{"formula": "ordered GaSe0.25S0.75", "sg": "P-3m1", "case": "P-3m1 chemical order, 0% hetero-pairs", "xc": "PBE+D3(BJ)", "volume [Å³/atom]": 22.5}
{"formula": "cubic perovskite KTaO3", "case": "(001) plane strained biaxially by +2%", "xc": "SevenNet-l3i5 (machine-learned potential)", "volume [Å³/atom]": 13.5, "experimental value": "unstrained KTaO3 (Pm-3m): volume = 12.69 Å³/atom (298 K, diffraction)"}
{"formula": "InScAlN3", "sg": "P3m1", "xc": "PET-OMat-S (machine-learned potential)", "volume [Å³/atom]": 13.7}
{"formula": "In2Ga3PAs4", "sg": "R3m", "case": "at a pressure of 2 GPa", "xc": "PBEsol", "volume [Å³/atom]": 23.6}
{"formula": "PbSrSn2O6", "sg": "Fm-3m", "xc": "PBE", "volume [Å³/atom]": 13.9}
{"formula": "ordered GeSe0.4Te0.6", "sg": "R-3m", "case": "at a pressure of 2 GPa", "xc": "PBEsol", "volume [Å³/atom]": 23.2}
{"formula": "Pt", "sg": "Fm-3m", "case": "at 4.5 GPa", "xc": "GFN1-xTB (tight binding)", "volume [Å³/atom]": 16.9, "experimental value": "Pt (Fm-3m) at ambient pressure: volume = 15.08 Å³/atom (diffraction)"}
{"formula": "InGa5SbAs5", "sg": "P3m1", "case": "+1% biaxial strain in the (0001) plane", "xc": "r2SCAN", "volume [Å³/atom]": 25.1}